- NiWO4 in P2/c, uniaxial strain ∥ [100]: +2%: DFT-r2SCAN (remark: not the ground state) unit cell dimension a 4.674 Å, b-axis lattice constant 5.618 Å, c-axis lattice parameter 4.882 Å, theoretical density 7.941 g/cm^3, ⟨d_NN⟩ 1.877 Å, shortest O–neighbor distance in the first coordination shell 1.804 Å [expt.: NiWO4 (P2/c): a = 4.6, b = 5.666, c = 4.912 Å (powder X-ray diffraction, on the paper's own axes)]
- Y3Cr13B2 in P6/mmm: DFT-PBE unit cell dimension a 5.145 Å, c-axis lattice parameter 10.91 Å
- K4ZnP2 in R-3m, +3% (0001) biaxial strain: DFT-PBEsol unit cell dimension a 5.745 Å, c-axis lattice parameter 25.66 Å, theoretical density 1.927 g/cm^3, ⟨d_NN⟩ 2.824 Å, shortest Zn–neighbor distance in the first coordination shell 2.196 Å, largest Zn–ligand distance in the first coordination shell 2.196 Å [expt.: unstrained K4ZnP2 (R-3m): a = 5.664 Å (single crystal, single-crystal X-ray diffraction)]
- AlGaPAs in Pmc21, at 0.5 GPa: DFT-PBEsol unit cell dimension a 3.914 Å, b-axis lattice constant 6.775 Å, c-axis lattice parameter 6.445 Å, theoretical density 3.936 g/cm^3, ⟨d_NN⟩ 2.382 Å, shortest As–neighbor distance in the first coordination shell 2.434 Å
- HgSnS2 in P-6m2: rev-vdW-DF2 unit cell dimension a 4.127 Å, c-axis lattice parameter 17.29 Å, theoretical density 4.993 g/cm^3, ⟨d_NN⟩ 2.572 Å
- SrTiO3 in P63/mmc, uniaxial strain ∥ [1-100]: +2%: DFT-r2SCAN unit cell dimension a 5.650 Å, c-axis lattice parameter 13.68 Å, theoretical density 4.899 g/cm^3, ⟨d_NN⟩ 2.083 Å, shortest Sr–neighbor distance in the first coordination shell 2.644 Å, largest Sr–ligand distance in the first coordination shell 2.927 Å [expt.: unstrained SrTiO3 (Pm-3m): density = 5.13 g/cm³ (synthetic)]
- Nb4Pd3P8 in P-4m2, 6 GPa: DFT-PBE unit cell dimension a 3.555 Å, c-axis lattice parameter 17.65 Å, theoretical density 6.988 g/cm^3, ⟨d_NN⟩ 2.488 Å, shortest P–neighbor distance in the first coordination shell 2.361 Å, largest P–ligand distance in the first coordination shell 2.674 Å
- Sn2HfGeSi2N8 in Pm, -1.6% (001) biaxial strain: DFT (LDA) unit cell dimension a 8.027 Å, b-axis lattice constant 3.100 Å, c-axis lattice parameter 8.252 Å, theoretical density 5.968 g/cm^3, ⟨d_NN⟩ 1.821 Å, shortest Ge–neighbor distance in the first coordination shell 1.800 Å
- MgCdZn2O4 in Pm: DFT-PBEsol unit cell dimension a 5.332 Å, b-axis lattice constant 3.315 Å, c-axis lattice parameter 5.820 Å, theoretical density 5.351 g/cm^3, ⟨d_NN⟩ 1.988 Å, angle β between the conventional lattice vectors a and c 90.44 degrees
- MgZn4S5 in R3m: DFT (LDA) unit cell dimension a 3.786 Å, c-axis lattice parameter 46.57 Å, theoretical density 3.844 g/cm^3, ⟨d_NN⟩ 2.305 Å, shortest Mg–neighbor distance in the first coordination shell 2.369 Å, largest Mg–ligand distance in the first coordination shell 2.428 Å
- In2AsSb in P3m1, 4.5 GPa: DFT-r2SCAN unit cell dimension a 4.352 Å, c-axis lattice parameter 7.191 Å, theoretical density 6.001 g/cm^3, ⟨d_NN⟩ 2.634 Å, shortest As–neighbor distance in the first coordination shell 2.591 Å, largest As–ligand distance in the first coordination shell 2.632 Å
- MnPtAgPb in F-43m: DFT-PBEsol unit cell dimension a 6.573 Å, theoretical density 13.21 g/cm^3, ⟨d_NN⟩ 2.846 Å